{"compound": "Sc2Mo4Al3C3", "space_group": "Cmcm", "system": "+1.6% biaxial strain in the (001) plane", "method": "DFT (LDA)", "calculated band-gap energy [eV]": 0.00}
{"compound": "zinc-blende ZnS", "method": "DFT-PBE", "calculated band-gap energy [eV]": 2.01, "expt.": "band gap = 3.85 eV (zincblende, 19 K, measured value quoted from literature)"}
{"compound": "W2SSe3", "space_group": "P3m1", "system": "-3.6% biaxial strain in the (0001) plane", "method": "DFT (LDA)", "calculated band-gap energy [eV]": 0.83}
{"compound": "GeSi₂", "space_group": "P3̄m1", "system": "-1.2% uniaxial strain along [1-100]", "method": "GW (G₀W₀@PBE)", "remark": "doubtful: the k-points may have missed a band edge, or a crossing of bands", "calculated band-gap energy [eV]": 0.86}